crystal; functional; average volume per atom [Å^3/atom]; measured
zinc selenide ZnSe; r2SCAN+D3(BJ); 22; volume 22.55 Å³/atom (diffraction)